Calculated properties

Li₂CdPO₃N (Pmn2₁); G₀W₀@r2SCAN; onset of fast impact ionization (II) by conduction electrons in one-shot GW 10.9 eV; calculated G0W0 quasiparticle gap used in the ionisation rate calculation 4.43 eV; G0W0 quasiparticle lifetime of electrons 15 eV above the conduction band minimum 2.61 fs
LiGaO₂ (lithium gallate) (Cm); G₀W₀@r2SCAN; onset of fast impact ionization (II) by conduction electrons in one-shot GW 13.5 eV; fast impact ionisation onset E_onset for holes (G₀W₀) 12.9 eV; G0W0 quasiparticle lifetime of electrons 15 eV above the conduction band minimum 5.19 fs; calculated G0W0 quasiparticle gap used in the ionisation rate calculation 4.55 eV [measured: LiGaO2 (Pna21): band gap = 5.6 eV (powder, optical band gap)]